Calculated properties

According to PBE, a (110)-oriented surface of CoNbPb (F-43m, #216) (8.5 Å thick) has a theoretical band gap of 0.00 eV.
At the r2SCAN0 level, a (11-20)-oriented surface of CdHg4SeTe4 (R3m, #160) (9.1 Å thick) shows a theoretical band gap of 2.17 eV.
At the PBEsol level, CdHgPbSeTe2 (Cm, #8) shows a theoretical band gap of 0.59 eV.
In experiments on bulk MgF2 (P42/mnm), the band gap is 12.0 eV. According to PBE0@PBE, a (001)-oriented surface of pyrite-type magnesium fluoride (7.5 Å thick) has a theoretical band gap of 8.38 eV.
As measured, FeP2 (Pnnm) has a band gap of 0.4 eV (C18). According to HSEsol, zuktamrurite (iron diphosphide) has a theoretical band gap of 1.64 eV.
According to PBE, Hf2O8SiSn (I-4m2, #119) has a theoretical band gap of 3.36 eV.
In the lab, bulk AlPO4 (phase not stated) shows an optical gap of 8.1 eV. According to HSE06@PBE, a (001)-oriented surface of aluminium phosphate (AlPO4) (P21, #4) (13.5 Å thick) has a theoretical band gap of 6.38 eV.
According to PBEsol, a (010)-oriented surface of B4N3P (Cm, #8) (5.4 Å thick) has a theoretical band gap of 2.54 eV.
At the HSE06@PBE level, Al4P2SbAs (Pm) shows a theoretical band gap of 1.16 eV.
At the rVV10 level, a 2D sheet of BrPZn2 (R3m, #160) (layer number N = 1) shows a theoretical band gap of 0.26 eV.
In experiments on bulk SiO2 (P42/mnm), the optical gap is 8.75 eV (single crystal, 290 K, optical absorption threshold). At the PBEsol level, a (100)-oriented surface of stishovite (silica) (6.3 Å thick) shows a theoretical band gap of 4.69 eV.
At the HSE06@PBE level, phenacite-type germanium nitride shows a theoretical band gap of 3.42 eV.
According to PBEsol, a (100)-oriented surface of NbO4V (Imm2, #44) (4.0 Å thick) (remark: doubtful: the gap is so narrow that the bands may be crossed or inverted) has a theoretical band gap of 0.09 eV.
At the r2SCAN level, a (001)-oriented surface of InSe4Ta4Te4 (F-43m, #216) (16.8 Å thick) shows a theoretical band gap of 0.00 eV.
In the lab, GeO2 (amorphous) shows an optical gap of 5.63 eV. According to HSE06, α-cristobalite GeO2 (P41212) has a theoretical band gap of 5.12 eV.
According to PBE+D3(BJ), a 2D sheet of BiSbTe3 (P2/m, #10) (layer number N = 1) has a theoretical band gap of 0.86 eV.